Calculated properties

crystal	symmetry	system	method	remark	result	measured
PX-phase lead(II) titanate	-	+1.5% (001) biaxial strain	PBEsol	-	unit cell dimension a 12.57 Å; cell parameter along the c axis 3.749 Å; density 6.801 g/cm³; avg. NN distance r_NN 1.917 Å; min. Ti–1NN distance 1.776 Å; maximum distance from Ti to its first-shell neighbors 1.942 Å	unstrained PbTiO3 (I4/m): a = 12.385, c = 3.82 Å (293 K, synchrotron powder diffraction); unstrained PbTiO3 (P4mm): density = 7.78 g/cm³ (ceramic)
Ga4Al2P3Sb3	P-4m2	+2.4% [110] uniaxial strain	PBE	doubtful: the gap is so narrow that the bands may be inverted	hole effective mass (harmonic mean over directions) 0.080 m_e	-
ZnTe (zinc telluride)	F-43m	+3% (001) biaxial strain	PBE+D3(BJ)	doubtful	mean high-frequency relative permittivity 9.041	unstrained ZnTe (cubic, F-43m): electronic permittivity = 7.3 (300 K)
CaTl2Si2	P4mm	+0.5% biaxial strain in the (110) plane	revPBE+D3(BJ)	doubtful	density of states within about 0.2 eV of the Fermi energy 0.251 states/eV per atom	-